DFT results

Q: What does LDA (VWN) give for Pt3Ni4 (space group Cm) (no spin) (remark: doubtful)?
A: The average DOS within approximately ±0.4 eV of the Fermi level is 1.887 states/eV per atom.

Q: What does LDA give for m-lithium zirconate?
A: The calculated E_g is 3.8 eV.
Measurements on Li2ZrO3 (C2/c) find a smallest direct gap of 5.5 eV (powder, UV-vis diffuse reflectance).

Q: What does PBE give for monoclinic Pb6SeS5 (space group C2/m, #12) (-0.75% biaxial strain in the (010) plane)?
A: The total energy per atom referenced to zero strain is 1.012 meV/atom and the average in-plane normal stress (+ tensile, − compressive) is -0.752 GPa.

Task: estimate the RPBE result for Ni2HfSnO6 (space group R3) (remark: doubtful).
Answer: m_e* 2.57 mₑ

Task: estimate the PET-OMat-S (machine-learned potential) result for orthorhombic tungsten molybdenum oxide W2MoO9 (space group Cmmm, #65) (-4.5% biaxial strain in the (010) plane).
Answer: total energy per atom referenced to zero strain 96.83 meV/atom and average in-plane normal stress (+ tensile, − compressive) -24.15 GPa

Q: What does LDA (VWN) give for tetragonal intermetallic FeCo2PdNi4 (space group P-4m2, #115)?
A: The average DOS within approximately ±0.2 eV of the Fermi level is 1.137 states/eV per atom, the spin polarisation of the electronic states near the Fermi level is -66.99 % and the largest atomic spin magnetic moment is 2.609 Bohr magnetons.

Task: estimate the PBEsol result for 2H-aluminum phosphide.
Answer: volume 20 Å3/atom

Q: What does PBEsol give for tetragonal lanthanum cobalt manganese silicide LaCoMnSi2 (space group I-4m2, #119)?
A: The theoretical density is 6.458 g/cm^3, the avg. NN distance r_NN is 2.458 angstrom, the lattice constant a is 4.031 angstrom, the lattice parameter c is 9.779 angstrom and the La-site bond length averaged over the 18 nearest neighbours is 3.205 angstrom.

Q: What does MACE-MPA-0 (machine-learned potential) give for Ca4Mg7Zn (space group Amm2) (+2% biaxial strain in the (001) plane)?
A: The volume is 28 Å3/atom.

Q: What does PBE+D3(BJ) give for orthorhombic silver lithium sulfide AgLiS (space group Cmcm, #63) (+2% biaxial strain in the (010) plane)?
A: The volume is 18 Å3/atom.

Q: What does SevenNet-l3i5 (machine-learned potential) give for tetragonal tungsten molybdenum oxide W3MoO12 (space group P4, #75)?
A: The lowest q = 0 optical phonon frequency ν_opt (minus sign if imaginary) is -95.69 cm^-1.

Q: What does LAK give for hcp platinum (+4.5% biaxial strain in the (0001) plane)?
A: The calculated E_g is 0.0 eV.
When unstrained Pt (phase not stated) is measured, the band gap is 0 eV (a metal, no gap).